Simulation summary

* Al2BAs3 (100) [#119], t_film = 3.8 Å: DFT-PBEsol theoretical lowest direct bandgap 1.129 eV
* CuAgYLa (110) [#216], t_film = 5.1 Å: DFT-HSE06 (remark: doubtful: it includes the strain energy of another functional's geometry) surface energy γ 0.88 J m-2
* InCuCa [#189]: DFT-r2SCAN E_f -0.34 eV per atom
* BaPtZn3 [I4mm], In substituting for Zn (5-fold site), 1 in 15: PET-OMAD-S (machine-learned potential) energy of substitution -0.13 eV
* Ag3MgBa3 [#2]: DFT-HSE06 density of states within about 0.4 eV of the Fermi energy 0.588 states/eV per atom
* Ag2TlAsS4 [I222], (010) surface, 13.6 Å film: WC (remark: doubtful: the cells may differ in a second way, such as a distortion that only some of them made, so their differences needn't come from the stated change) EA 4.08 eV
* Zr5AlPb2 [I4/mcm]: MACE-MPA-0 (machine-learned potential) elastic tensor component C44 37.27 GPa, Poisson's ratio νH in the Hill approximation 0.295, polycrystalline P-wave velocity 4.415 km s⁻¹, transverse sound velocity vt of the polycrystalline aggregate 2.381 km s⁻¹, Debye temperature ΘD from the average sound velocity 279.8 K
* SrAu2Sn2 [P21/m]: PET-OMat-S (machine-learned potential) lowest q = 0 optical phonon frequency ν_opt (minus sign if imaginary) 25.24 cm^-1
* PdNaKS2 (010) [#36], t_film = 5.5 Å: DFT-HSE06 theoretical bandgap 2.03 eV
* Ga3Co4Mg (11-20) [#166], t_film = 6.1 Å: HISS (remark: doubtful) work function 4.09 eV
* monoclinic GaTe: DFT (LDA) theoretical bandgap 0.87 eV; vs experiment: band gap = 1.66 eV (monoclinic layered, photoluminescence)
* ZnNi4Y2As3 [#115], V_{Ni} (q = 0) (site 2 of 3), supercell of 30 atoms: TASK density of states within about 0.4 eV of the Fermi energy 0.473 states/eV per atom
* rock-salt ScN [Fm-3m], Nb substituting for Sc, 1 in 16: r2SCAN-L energy of substitution 1.22 eV
* ZnPd6Ta [#123]: DFT-HSE06 theoretical bandgap 0.00 eV
* Ti4Pt3NiGe4 [P-4m2], Sb substituting for Ge (4-fold site), 1 in 16: PET-OMat-S+D3(BJ) (machine-learned potential) energy of substitution 0.33 eV
* InAlScYN4 [#10], Y_{Sc} (q = 0), supercell of 32 atoms: vdW-DF3-opt2 theoretical widest band gap in the vicinity of the Fermi level 1.479 eV, theoretical HOMO-LUMO energy gap ΔEHL 1.479 eV
* Al5AgTi4 [#123]: DFT-HSE06 theoretical bandgap 0.00 eV
* Ga4CoBa [#51], Ga_{Co} (q = 0), supercell of 24 atoms: optB88-vdW density of states within about 0.4 eV of the Fermi energy 0.386 states/eV per atom
* InSe [#166]: rev-vdW-DF2 atomic volume 30.1 A^3/atom
* NbFr2Br6 (111) [#225], t_film = 12.4 Å: optB86b-vdW (remark: doubtful: it includes the strain energy of another functional's geometry) surface energy γ 0.18 J m-2
* SbSeCl [#12]: PBEsol+D3(BJ) (remark: doubtful: it includes the strain energy of another functional's geometry) E_f -0.57 eV per atom
* Ga4Co5Mg (110) [#123], t_film = 8.1 Å: DFT-PBEsol magnetic moment 0.16 μB/atom
* TiZr3N4 [#139], C_{N} (next to 1 Ti and 5 Zr), 1-in-16 replacement: DFT-HSE06 energy of substitution 1.32 eV
* In3Ga3Al4P6Sb4 [Cm]: PET-OMat-S (machine-learned potential) Voigt–Reuss–Hill shear modulus 30.13 GPa, VRH Young's modulus 76.70 GPa, maximum phonon frequency at Γ (simulation cell) 418.7 cm^-1, ΔE_mix vs. R3m In3Al2P3Sb2 and R3m Ga3Al2P3Sb2 2.662 meV/atom, Poisson's ratio νH in the Hill approximation 0.273, theoretical Vickers hardness (Hv, empirical model) 4.550 GPa
* PtPd3Co8Ni4 [#156]: DFT-PBEsol polycrystalline P-wave velocity 5.748 km s⁻¹, transverse sound velocity vt of the polycrystalline aggregate 3.012 km s⁻¹, Debye temperature ΘD from the average sound velocity 441.9 K
* ScPd2Ni [P4/mmm]: PBEsol+DMFT maximum long-time d-shell magnetic moment in the paramagnetic phase 0.298 Bohr magnetons, highest instantaneous on-site magnetic moment of the d electrons 0.981 Bohr magnetons
* AlMn2O6, (10-10) slab, thickness t ≈ 8 Å (ordered-cell indices), Cr substitution at the outermost Mn sites: EV93 EA 5.81 eV
* chalcopyrite SnZnAs2, Si_{Zn}, 1-in-10 replacement: MS-PBEl (remark: doubtful: it includes the strain energy of another functional's geometry) energy of substitution 1.47 eV
* Zr3O, (11-20) slab, about 11 Å thick, with titanium in place of the outermost zirconium: MVS magnetic moment 0.34 μB/atom
* Al4Ni3Co2Ti [#99]: TM density of states within about 0.4 eV of the Fermi energy 0.666 states/eV per atom
* Pt3Mn (0001) [#194], t_film = 9.0 Å: TM density of states within about 0.2 eV of the Fermi energy 1.052 states/eV per atom, spin polarisation in the vicinity of the Fermi level 5.35 %, highest spin magnetic moment among all atomic sites 3.948 Bohr magnetons
* Sr4Sb2N, (100) slab, thickness t ≈ 10 Å (ordered-cell indices), P substitution at the outermost Sb sites: DFT-r2SCAN work function 3.16 eV